DFT results

HfO2 (hafnium oxide) [Pmn21] by r2SCAN => mean atomic volume 11 Å³/atom; vs lab value: HfO2 (P21/c): volume 11.53 Å³/atom (diffraction)
AlInGa4SeS5 [Cm] by r2SCAN+D3(BJ) => mean atomic volume 23 Å³/atom
MnAg7AuCu2 [Cm] by r2SCAN => mean atomic volume 16 Å³/atom
MnPt2Cu6 [C2/m] by PBEsol (remark: not the ground state) => mean atomic volume 12 Å³/atom
Mg2InCuAl3Ge2 [Amm2] by PET-OMat-S (machine-learned potential) => mean atomic volume 18 Å³/atom
CrCoPt2 [P4/mmm] by PBEsol (remark: doubtful) => mean atomic volume 13 Å³/atom; vs lab value: volume 13.66 Å³/atom (diffraction)
ordered Zr0.8Ti0.2N [I4/m] by MACE-MPA-0 (machine-learned potential) => mean atomic volume 12 Å³/atom
In6NP4As [R3] by HSE06 => mean atomic volume 24 Å³/atom
Ca3IrO6 [R-3] by r2SCAN => mean atomic volume 14 Å³/atom
Mo2MnV2Co [C2/m] by PET-OMat-S (machine-learned potential) => mean atomic volume 13 Å³/atom
Nb4AgAu3In4 [Imm2] by HSE06 => mean atomic volume 19 Å³/atom
Rh2Co5Ni [R3m] by PBEsol => mean atomic volume 11 Å³/atom
In3Se2S2 [Imma] by r2SCAN => mean atomic volume 26 Å³/atom
Fr3YLu2S6 [C2/m] by PET-MAD-S 1.6+D3(BJ) (machine-learned potential) => mean atomic volume 29 Å³/atom
Ba5Sr4Mg [P4/mmm] by r2SCAN => mean atomic volume 58 Å³/atom
Heusler ScPd2Al [Fm-3m] by PBEsol => mean atomic volume 16 Å³/atom